- La$_5$Si$_3$ (lanthanum silicide) (space group I4/mcm): MS2 heat of formation -0.58 eV/atom
- cerium phosphate (space group P2$_1$/c): LDA magnetic moment 0.17 μ_B/atom
- rock-salt sodium bromide: r2SCAN+rVV10 electronic dielectric constant 2.75; vs experimental value: electronic permittivity 2.6 (table mostly at 300 K)
- lithium nitrate (space group R-3c): vdW-DF3-opt2 a-axis length 4.686 Å, lattice parameter c 14.887 Å; vs experimental value: a = 4.692, c = 15.206 Å (calcite type (NaNO3 structure), hexagonal cell, 293 K)
- Co$_2$TiSi (cobalt titanium silicide) (space group Fm-3m): r²SCAN a-axis length 5.711 Å; vs experimental value: a = 5.743 Å
- M-type hexaferrite BaFe$_{12}$O$_{19}$: r2SCAN+D4 calculated minimum vertical gap between the valence and conduction bands 1.27 eV
- AgAlTe2 (space group I-42d): r²SCAN heat of formation -0.44 eV/atom
- thallium(I) telluride (space group C2/c): OFR2 heat of formation -0.32 eV/atom; vs experimental value: formation enthalpy -19.2 kcal/mol (298 K)